Simulation summary

| Crystal | Symmetry | Case | experiment | Functional | Volume [Å³ per atom] |
|---|---|---|---|---|---|
| Ta₂Pd | I4/mmm, No. 139 | - | - | HSE12s | 16.7 |
| MgScIrPt | P4mm, No. 99 | - | - | TM | 15.9 |
| SrCa4CdSe6 | C2/m | - | - | r²SCAN | 26.4 |
| B4AsBi3 | I-42m | - | - | HSE | 18.3 |
| HgZn₂SeTe₂ | Imm2, No. 44 | - | - | PET-MAD-S 1.6+D3(BJ) (machine-learned potential) | 28.2 |
| ordered NbTe₀.₅Se₁.₅ | P3m1, No. 156 | - | - | r2SCAN+D3(BJ) | 23.0 |
| ZrSe₂ | R3̄m, No. 166 | biaxial ε_∥ = +0.75%, (0001) plane | - | rev-vdW-DF2 | 26.4 |
| MoWAl | I4mm, No. 107 | - | - | r²SCAN | 15.5 |
| HfRh₂Cu | P4/mmm, No. 123 | - | - | vdW-DF3-opt1 | 14.4 |
| Cu8Ga | I4/mmm | - | - | HSE | 12.3 |
| PdZnF₆ | R3̄, No. 148 | - | volume = 12.10 Å³/atom (diffraction) | r²SCAN | 12.1 |
| CsRbK2Cd4As4 | C2/m | -1.2% uniaxial strain along [001] | - | GGA-PBEsol | 30.9 |